lead hexaferrite (P63/mmc, hexagonal) was studied in PBE+D3 (remark: D3 may have made this false), where its formation energy from the elements equals -1.28 eV per atom. Within r2SCANh, ilmenite nickel titanate is found to have a spin magnetic moment μS on the nickel atom of 1.68 Bohr magnetons. As measured, it has an ordered moment of 2.25 μB (for Ni). Within HSEsol, beta-brass (CuZn) (Pm-3m, cubic) is found to have a volume of 12.5 Å³/atom. In the lab, it shows a volume of 12.77 Å³/atom (diffraction). Within PBEsol, bcc iron is found to have a spin magnetic moment μS on the iron atom of 2.12 Bohr magnetons. Experimentally, it has an ordered moment of 2.2 μB (bcc, for Fe, 0 K, neutron diffraction). Within revPBE, diopside (calcium magnesium metasilicate) (C2/c, monoclinic) is found to have a volume of 11.8 Å³/atom. In experiments on it, the volume is 10.98 Å³/atom (diffraction). hexagonal rhenium diboride (P63/mmc, hexagonal) was studied in PET-OMat (a learned potential that was trained on PBE), at its own relaxed structure and not DFT's, where its formation energy from the elements equals -0.42 eV per atom. CsGdZnTe3 (Cmcm, orthorhombic) was studied in vdW-DF3-opt2, where its cell parameter a equals 4.407 Å, its b lattice parameter equals 16.609 Å and its c-axis lattice parameter equals 11.680 Å. Measurements on it find a = 4.416, b = 16.715, c = 11.699 Å (153 K, X-ray diffraction, on the paper's own axes). cadmium chromium selenide spinel was studied in PBEsol+U (remark: of the electrons alone, at long wavelengths, on the crystal relaxed again in that, with a U of 2.8 eV on Cr), where its refractive index equals 3.45 and its birefringence δ equals 0.000. When it is measured, the refractive index is 3.02 (spinel, 298 K). Within G₀W₀@r2SCAN, plus r2SCAN's shift by spin-orbit coupling, Na2Zn3(SeO3)4 (C2/c, monoclinic) (structure relaxed at the r²SCAN level) is found to have a computed minimum direct band gap of 6.44 eV. CsCl-type cesium iodide (Pm-3m, cubic) was studied in PBE (remark: of the electrons alone, at long wavelengths), where its refractive index equals 1.79 and its birefringence δ equals 0.000. When it is measured, the refractive index is 1.74. copper diphosphide (P21/c, monoclinic) was studied in BEEF-vdW, where its cell parameter a equals 5.832 Å, its b lattice parameter equals 4.866 Å, its c-axis lattice parameter equals 7.597 Å and its β equals 112.42 degrees. When it is measured, a = 5.8, b = 4.806, c = 7.526 Å (X-ray diffraction, on the paper's own axes). Within rev-vdW-DF2, CsGeI3 (R3m) is found to have a volume of 42.2 Å³/atom. In the lab, it shows a volume of 42.79 Å³/atom (293 K, diffraction). rhodium was studied in PBE0, where its G_iso equals 181 GPa, its tensile modulus (isotropic) equals 450 GPa, its ν_iso equals 0.245, its elastic constant C11 equals 479 GPa, its elastic constant C12 equals 202 GPa and its elastic constant C13 equals 202 GPa. In experiments on it, the shear modulus is 147 GPa (fcc), the Young's modulus is 386.4 GPa (fcc), the Poisson's ratio is 0.27, the C11 is 413 GPa (fcc, 300 K) and the C12 is 194 GPa (fcc, 300 K). HT-lithium cobalt oxide was studied in PBE0, where its cell parameter a equals 2.797 Å and its c-axis lattice parameter equals 14.002 Å. In the lab, it shows a = 2.817, c = 14.045 Å (layered rhombohedral). Within revPBE+D3, chalcopyrite zinc germanium arsenide (I-42d, tetragonal) is found to have a formation energy from the elements of -0.07 eV per atom. Experiment gives it a formation enthalpy of -73.2 kJ/mol. NaCl-type yttrium antimonide was studied in revPBE, where its formation energy from the elements equals -1.17 eV per atom. When it is measured, the formation enthalpy is -53 kcal/mol (NaCl type). thorium(IV) nitride (R-3m, rhombohedral) was studied in vdW-DF-cx, where its cell parameter a equals 3.867 Å and its c-axis lattice parameter equals 26.953 Å. When Th3N4 (R-3m) is measured, a = 3.871, c = 27.385 Å (Al4C3 type, 298 K, X-ray powder diffraction). Within r2SCAN+rVV10, RuSe2 (Pa-3) is found to have an atomization energy per atom of 4.58 eV per atom. Experimentally, it has a cohesive energy of 4.59 eV per atom (heats of formation). PbF2 (Fm-3m) was studied in BLYP (remark: without LO-TO splitting), where its highest-frequency Γ mode without LO–TO splitting equals 232 cm-1. Measurements on it find a highest zone-centre phonon of 257 cm⁻¹ (300 K, Raman scattering). Within B3LYP, rock salt manganese sulfide is found to have a spin magnetic moment μS on the manganese atom of 4.41 Bohr magnetons. Measurements on it find an ordered moment of 4.54 μB (for Mn, at 4.2 K, by neutron diffraction). pyrite-type osmium ditelluride was studied in BLYP, where its computed electronic band gap equals 0.00 eV. cubic cadmium fluoride was studied in optB86b-vdW, where its longitudinal sound speed equals 4.81 km/s, its shear sound velocity equals 2.19 km/s and its Debye characteristic temperature equals 304 K. As measured, CdF2 (Fm-3m) has a longitudinal speed of sound of 4.838 km/s (fluorite, 295 K, Hill average of single-crystal constants, ultrasonic pulse), a transverse speed of sound of 2.274 km/s (fluorite, 295 K, Hill average of single-crystal constants, ultrasonic pulse) and a Debye temperature of 321.9 K (fluorite, 295 K, from elastic constants, Hill average of single-crystal constants, ultrasonic pulse). titanium trisulfide (P21/m, monoclinic) was studied in PBE+D3 (remark: without LO-TO splitting), where its highest-frequency Γ mode without LO–TO splitting equals 538 cm-1. Measurements on TiS3 (P21/m) find a highest zone-centre phonon of 556 cm⁻¹ (monoclinic, 300 K, Raman spectroscopy). cadmium telluromolybdate (P-421m, tetragonal) was studied in revTPSS, where its volume equals 14.2 Å³/atom. As measured, CdMoTeO6 (P-421m) has a volume of 14.05 Å³/atom (diffraction).